Computed values

At the PBE level, AuInSSe [R3m] shows a lattice parameter along the a axis of 3.950 Å, a c-axis lattice parameter of 19.03 Å, a volumetric mass density of 8.193 g/cm³ and a mean nearest-neighbour (NN) spacing of 2.749 Å.

At the PBE level, ordered Sn₀.₅Si₀.₅O₂ [P6₃] (ε_biax = -3% in the (0001) plane) shows a lattice parameter along the a axis of 5.223 Å, a c-axis lattice parameter of 9.569 Å, a volumetric mass density of 3.096 g/cm³, a mean nearest-neighbour (NN) spacing of 1.687 Å, a shortest O–neighbor distance in the first coordination shell of 1.626 Å and a longest O bond length in the first coordination shell of 1.648 Å.

At the PBE level, Sm₂Cr₇C₃ [Cmmm] shows a lattice parameter along the a axis of 5.380 Å, a b of 8.869 Å and a c-axis lattice parameter of 12.74 Å.

In the lab, unstrained Li3AlH6 (R-3) shows a = 8.071, c = 9.513 Å (diffraction) and a density of 1.02 g/cm³. According to PBEsol, lithium aluminum hexahydride [R3̄] (+3% strain applied along the [0001] axis) has a lattice parameter along the a axis of 7.888 Å, a c-axis lattice parameter of 9.638 Å, a volumetric mass density of 1.033 g/cm³, a mean nearest-neighbour (NN) spacing of 1.793 Å, a shortest H–neighbor distance in the first coordination shell of 1.745 Å and a longest H bond length in the first coordination shell of 2.067 Å.

At the PBEsol level, Mn₃Ni₃AsP₂ [P6̄] shows a lattice parameter along the a axis of 5.884 Å, a c-axis lattice parameter of 3.427 Å, a volumetric mass density of 7.722 g/cm³, a mean nearest-neighbour (NN) spacing of 2.268 Å, a shortest As–neighbor distance in the first coordination shell of 2.263 Å and a longest As bond length in the first coordination shell of 2.263 Å.

Experimentally, Ni2In3 (P-3m1) at ambient pressure has a = 4.39 Å (experimental value quoted from a crystallographic compilation). According to PBEsol, Ni2In3 [P-3m1] (at 3 GPa) has a lattice parameter along the a axis of 4.318 Å, a c-axis lattice parameter of 5.234 Å, a volumetric mass density of 9.076 g/cm³, a mean nearest-neighbour (NN) spacing of 2.597 Å, a shortest Ni–neighbor distance in the first coordination shell of 2.596 Å and a longest Ni bond length in the first coordination shell of 2.900 Å.

In experiments on unstrained SiC (6H, P63mc), the density is 3.21 g/cm³ (calculated from cell, X-ray). At the PBEsol level, silicon carbide [P6₃mc] (ε_biax = +0.5% in the (0001) plane) shows a lattice parameter along the a axis of 3.096 Å, a c-axis lattice parameter of 40.27 Å, a volumetric mass density of 3.188 g/cm³, a mean nearest-neighbour (NN) spacing of 1.892 Å, a shortest Si–neighbor distance in the first coordination shell of 1.890 Å and a longest Si bond length in the first coordination shell of 1.896 Å.

At the PBEsol level, RuPd₂Co₃Si₃ [Amm2] shows a lattice parameter along the a axis of 3.658 Å, a b of 10.05 Å, a c-axis lattice parameter of 5.963 Å, a volumetric mass density of 8.710 g/cm³ and a mean nearest-neighbour (NN) spacing of 2.314 Å.

According to PBEsol, ordered Sn₀.₂Si₀.₃Ge₀.₅ [I4̄m2] has a lattice parameter along the a axis of 4.074 Å, a c-axis lattice parameter of 28.82 Å, a volumetric mass density of 4.753 g/cm³, a mean nearest-neighbour (NN) spacing of 2.478 Å, a shortest Sn–neighbor distance in the first coordination shell of 2.588 Å and a longest Sn bond length in the first coordination shell of 2.600 Å.

At the r²SCAN level, Sn2Si2CGe3 [R3m] (at 1 GPa) shows a lattice parameter along the a axis of 3.928 Å, a c-axis lattice parameter of 39.08 Å, a volumetric mass density of 4.994 g/cm³, a mean nearest-neighbour (NN) spacing of 2.361 Å, a shortest Sn–neighbor distance in the first coordination shell of 2.196 Å and a longest Sn bond length in the first coordination shell of 2.581 Å.

According to PBE, ordered Ge₀.₅Si₂.₅N₄ [R3̄m] has a lattice parameter along the a axis of 5.561 Å, a c-axis lattice parameter of 13.69 Å, a volumetric mass density of 4.418 g/cm³, a mean nearest-neighbour (NN) spacing of 1.828 Å, a shortest N–neighbor distance in the first coordination shell of 1.787 Å and a longest N bond length in the first coordination shell of 1.965 Å.

According to PBE, TlGaSeTe [Fmmm] (-1% uniaxial strain along [100]) has a lattice parameter along the a axis of 6.673 Å, a b of 11.86 Å, a c-axis lattice parameter of 12.12 Å, a volumetric mass density of 6.661 g/cm³, a mean nearest-neighbour (NN) spacing of 2.740 Å and a shortest Tl–neighbor distance in the first coordination shell of 3.336 Å.

According to PBE, Co₅Ga₃GeSi [Cmcm] has a lattice parameter along the a axis of 3.830 Å, a b of 12.07 Å and a c-axis lattice parameter of 11.02 Å.

According to PBEsol, W₂MoO₉ [Cmmm] (ε_biax = -4.5% in the (001) plane) has a lattice parameter along the a axis of 7.074 Å, a b of 12.22 Å, a c-axis lattice parameter of 3.822 Å, a volumetric mass density of 6.107 g/cm³, a mean nearest-neighbour (NN) spacing of 1.859 Å and a shortest W–neighbor distance in the first coordination shell of 1.849 Å.

When SrFe2P4O14 (P-1) is measured, a = 4.795, b = 7.108, c = 7.83 Å (diffraction, on the paper's own axes). At the PBEsol level, SrFe₂P₄O₁₄ [P1̄] (remark: not the ground state) shows a lattice parameter along the a axis of 4.817 Å, a b of 7.147 Å, a c-axis lattice parameter of 7.856 Å, a volumetric mass density of 3.521 g/cm³, a mean nearest-neighbour (NN) spacing of 1.617 Å and a shortest Fe–neighbor distance in the first coordination shell of 1.938 Å.

At the PBEsol level, FeCo₃ [P4/mmm] (ε_biax = +1% in the (001) plane) shows a lattice parameter along the a axis of 2.484 Å, a c-axis lattice parameter of 6.937 Å, a volumetric mass density of 9.029 g/cm³, a mean nearest-neighbour (NN) spacing of 2.448 Å, a shortest Co–neighbor distance in the first coordination shell of 2.436 Å and a longest Co bond length in the first coordination shell of 2.500 Å.

According to PBE, ZrGeSi₂O₈ [P2/m] (ε_biax = -2% in the (100) plane) has a lattice parameter along the a axis of 4.562 Å, a b of 2.832 Å, a c-axis lattice parameter of 8.821 Å, a volumetric mass density of 5.072 g/cm³, a mean nearest-neighbour (NN) spacing of 1.837 Å and a shortest Si–neighbor distance in the first coordination shell of 1.795 Å.

In the lab, unstrained BiBr3 (P21/c) shows a density of 5720 kg/m³ (298 K). According to r²SCAN+D3(BJ), bismuth bromide [P6₃22] (ε_biax = -4.5% in the (0001) plane) has a lattice parameter along the a axis of 6.617 Å, a c-axis lattice parameter of 6.794 Å, a volumetric mass density of 5.783 g/cm³, a mean nearest-neighbour (NN) spacing of 2.849 Å, a shortest Bi–neighbor distance in the first coordination shell of 2.849 Å and a longest Bi bond length in the first coordination shell of 2.849 Å.

At the r²SCAN level, Al₂Sn₂O₇ [C2/m] (remark: doubtful) shows a lattice parameter along the a axis of 7.098 Å.

In experiments on unstrained Bi2O2Se (tetragonal layered, I4/mmm), a = 3.88, c = 12.16 Å. At the PBEsol level, bismuth oxyselenide [I4/mmm] (ε_biax = +2.4% in the (110) plane) shows a lattice parameter along the a axis of 3.896 Å, a c-axis lattice parameter of 12.44 Å, a volumetric mass density of 9.310 g/cm³, a mean nearest-neighbour (NN) spacing of 2.516 Å, a shortest O–neighbor distance in the first coordination shell of 2.328 Å and a longest O bond length in the first coordination shell of 2.328 Å.

According to PBEsol, Ge2Bi2SeSTe3 [Cm] (at 2 GPa) has a lattice parameter along the a axis of 13.02 Å, a b of 5.840 Å, a c-axis lattice parameter of 9.166 Å, a volumetric mass density of 7.083 g/cm³, a mean nearest-neighbour (NN) spacing of 2.713 Å and a shortest Ge–neighbor distance in the first coordination shell of 2.390 Å.

At the PBEsol level, ordered Cd₀.₅Zn₀.₅WO₄ [P2] (-1.2% strain applied along the [100] axis) shows a lattice parameter along the a axis of 4.780 Å, a b of 5.874 Å, a c-axis lattice parameter of 5.020 Å, a volumetric mass density of 7.936 g/cm³, a mean nearest-neighbour (NN) spacing of 1.894 Å and a shortest Zn–neighbor distance in the first coordination shell of 2.045 Å.

At the PBEsol level, Pb₃HgVP₄ [P4̄3m] (at a pressure of 4 GPa) shows a lattice parameter along the a axis of 6.083 Å, a volumetric mass density of 7.357 g/cm³, a mean nearest-neighbour (NN) spacing of 2.499 Å, a shortest V–neighbor distance in the first coordination shell of 2.206 Å, a longest V bond length in the first coordination shell of 2.206 Å and a volumetric change of -6.223 %.

At the PBEsol level, TiMoCSn [Pmm2] shows a lattice parameter along the a axis of 3.016 Å, a b of 3.088 Å, a c-axis lattice parameter of 7.445 Å, a volumetric mass density of 6.577 g/cm³, a mean nearest-neighbour (NN) spacing of 2.200 Å and a shortest Mo–neighbor distance in the first coordination shell of 1.967 Å.